Calculated properties

Compound; Space group; System; Theory; Remark; Result; expt.
Ta4MoC4; I4/m; (001) surface; r2SCAN; on (001), with the saddle 1.36 eV below the gas; barrier to splitting gaseous CO in r2SCAN 0.00 eV; -
HfWSi; Pnma; -; r2SCAN; -; "shear modulus 119 GPa; Young's modulus 301 GPa"; -
tetragonal BaBr2F2Pb(103) slab; P4mm; -; r2SCAN; -; surface energy 0.33 J/m2; -
rhombohedral C4NbZr3; R-3m; -; PBEsol; -; bulk modulus 257 GPa; -
orthorhombic PtSi2Zr2(112) slab; Immm; -; r2SCAN; -; surface energy 1.81 J/m2; -
tetragonal MoN2Ta2; I4/mmm; -; r2SCAN; -; "shear modulus 177 GPa; Young's modulus 451 GPa"; -
trigonal BaO2Zn; P3121; -; first-order quasi-harmonic phonons in HSE06 (with r2SCAN's k-mesh correction); -; "volume at 300 K with vibrations by HSE06 17.04 Å³ per atom; share of the positive part of the expansion at 300 K that modes with a negative Grüneisen parameter cancel, by HSE06 1 %"; volume = 17.00 Å³/atom (diffraction)
L12 Mg3In; Pm-3m; -; r2SCAN; -; "density 3.52 g/cm³; energy above competing phases -8 meV/atom; cohesive energy 2.00 eV/atom; states at Fermi level 0.37 per eV per atom"; -
Y5Ir2O12; C2/m; (001) surface; r2SCAN+rVV10; -; surface energy 1.30 J/m2; -
Ba3CeRu2O9; P63/mmc; (10-11) surface; r2SCAN; -; work function 2.44 eV; -
rhombohedral ordered Hg0.5Cd0.5Se0.5S0.5; R3m; -; the study of doping limits (r2SCAN+rVV10, against HSE06's band edges); -; "n-type doping limit below the conduction-band bottom -0.60 eV; p-type doping limit above the valence-band top -0.29 eV; lower doping limit -0.60 eV"; -
tetragonal Ag23AuO32P8; I-4; -; r2SCANh; -; "calculated band gap with spin-orbit coupling 1.12 eV; density 6.55 g/cm³; energy above competing phases 21 meV/atom"; -